Computed values

DFT (r2SCAN) run on Ti3AlC4 (Pm-3m), interstitial Mn (remark: sensitive to the k-mesh) finished: binding energy of one added Mn atom = -1.68 eV
DFT (r2SCAN) run on α″-Fe₈N(1 1 2) finished: surface energy = 2.48 J/m2
hybrid DFT (HSE06) run on ordered Ca₇Hg₀.₅Cd₀.₅O₈ (No. 123) finished: volume = 13.8 Å³/atom
RPBE run on La₂Pd₄GaGe₃(1 1 2) (No. 115) (remark: on (112), with the saddle 0.16 eV below the gas) finished: barrier to splitting gaseous H2S in RPBE = 0.00 eV
r²SCAN+rVV10 run on BaCuSe2 (P21/c) finished: net magnetic moment = 0.00 μB/atom
DFT (r2SCAN) run on Mg₂InSbN₄(0 1 0) (No. 31) finished: ionization energy = 5.11 eV
DFT (r2SCAN) run on NdBi2O4I (P4/mmm) finished: volume = 19.3 Å³/atom; vs observed: volume = 18.84 Å³/atom (diffraction)
r²SCAN+rVV10 run on MgInAlTe₄ (No. 82) finished: formation energy = -0.65 eV/atom
hybrid DFT (HSE06) run on Y₂O₂(CN₂) (No. 164) finished: volume = 13.8 Å³/atom
r²SCAN+rVV10 run on YO(OH) (P21/m) finished: net magnetic moment = 0.00 μB/atom
DFT (r2SCAN) run on Ga4SnS4 (Pa-3), (111) surface (remark: may be polar) finished: surface energy = 0.72 J/m2
DFT (r2SCAN) run on ilmenite CdSnO₃ finished: volume = 13.0 Å³/atom
DFT (r2SCAN) run on Li₃CuO₃ (No. 136) finished: bulk modulus = 86 GPa
DFT (r2SCAN) run on AuGa24B7N32 (P1) finished: calculated band gap = 0.45 eV
DFT (r2SCAN) run on ordered Mg₀.₈Cd₀.₂Se (No. 36) finished: density = 3.75 g/cm³, energy above competing phases = 1 meV/atom, cohesive energy = 3.39 eV/atom
r²SCAN+rVV10 run on Cs₂Li₂HfSe₄ (No. 21), neutral Se monovacancy (VSe), Se-rich limit finished: formation energy = 4.80 eV
DFT (r2SCAN) run on CuAl2-type Cr₂B, isolated Ru impurity finished: heat of solution of Ru = 0.03 eV, heat of solution of Ru at saturation = 0.03 eV, change of volume by one atom of Ru = 2.7 Å³
DFT-LDA run on TaCr₂ (No. 194) finished: density = 12.02 g/cm³, energy above competing phases = 13 meV/atom, states at Fermi level = 0.86 per eV per atom; vs observed: density = 11.2 g/cm³ (C14)
the study of adsorption in HSE06 (starting from r²SCAN's structures) run on Nb5Si4 (P41212), (110) surface finished: adsorption energy of O by HSE06 = -1.816 eV
r²SCAN+rVV10 run on AgAlTeSe (No. 24), neutral Ag monovacancy (VAg), Ag-rich limit finished: formation energy = 0.74 eV
DFT (r2SCAN) run on ordered MgTe₀.₅S₀.₅(1 0 1) (No. 122) finished: surface energy = 0.61 J/m2
DFT (r2SCAN) run on BaY2ZnO5 (Pnma), (112) surface finished: surface energy = 1.17 J/m2
DFT (r2SCAN) run on NaBaNb₂O₆ (No. 123) finished: density = 5.61 g/cm³, energy above competing phases = 0 meV/atom, cohesive energy = 6.23 eV/atom, states at Fermi level = 0.18 per eV per atom
r²SCAN+rVV10 run on SrPt₂As₂(1 0 2̄) (No. 14) finished: work function = 4.55 eV
r²SCAN+rVV10 run on NiZnGa (No. 131) finished: formation energy = -0.28 eV/atom
the study of adsorption in HSE06+D4 (starting from r²SCAN's structures) run on scheelite-type CaMoO₄(0 0 1) (No. 88) finished: adsorption energy of H by HSE06+D4 = 0.39 eV
r²SCAN+rVV10, against HSE06's band edges run on TiNF (No. 59), vanadium atom occupying a Ti lattice site finished: defect's donor level, below the conduction-band bottom = 0.87 eV, defect's deepest level, from the nearer band edge = 0.83 eV
r²SCAN+rVV10 run on Na2ZnSe2 (Ibam) finished: energy of the cheapest swap of two unlike atoms = 1.54 eV
DFT (r2SCAN) run on NiAuIn₂(011̄1) (No. 164), nonmagnetic calculation finished: work function = 4.36 eV
DFT (r2SCAN) run on CaMg₃Al₈(0001) (No. 156) finished: adsorption energy of whole H2O in r2SCAN = -0.78 eV
r²SCAN+rVV10 run on Zr₅TaC₆ (No. 12) finished: density = 7.78 g/cm³, energy above competing phases = -5 meV/atom, cohesive energy = 8.05 eV/atom, states at Fermi level = 0.17 per eV per atom
DFT (r2SCAN) run on Y₄TiN₅ (No. 79) finished: volume = 13.7 Å³/atom